When LiBaOH (space group P4/nmm) is calculated with DFT-HSE06 (remark: doubtful: it includes the strain energy of another functional's geometry), the formation energy is -1.6 eV/atom.
In experiments on CH2N4 (P1), the formation enthalpy is 237.1 kJ/mol (quoted from the NIST WebBook). When CH2N4 (space group P1) is calculated with SevenNet-0 (machine-learned potential) (remark: doubtful: it includes the strain energy of another functional's geometry), the formation energy is 0.1 eV/atom.
When ordered GeS0.5Se0.25Te0.25 (space group P4/mmm) is calculated with WC (remark: doubtful: it includes the strain energy of another functional's geometry), the formation energy is -0.2 eV/atom.
We ran PET-OMAD-S+D3(BJ) (machine-learned potential) on In2GaAl2BAs6 (space group P1) (P1 order with 60% unlike pairs) and found that its formation energy is -0.1 eV/atom.
When TiTa2NiAl8 (space group Pmm2) is calculated with DFT-r2SCAN, the formation energy is -0.3 eV/atom.
We ran AM05 on Fe8Co4SiGe3 (space group P-43m) (remark: doubtful: it includes the strain energy of another functional's geometry) and found that its formation energy is -0.3 eV/atom.
We ran DFT-PBEsol on GeRuSi (space group Pnma) and found that its formation energy is -0.3 eV/atom.
When ordered LiSn0.5Ge0.5S2 (space group Cm) is calculated with SCAN+rVV10 (remark: doubtful: it includes the strain energy of another functional's geometry), the formation energy is -0.9 eV/atom.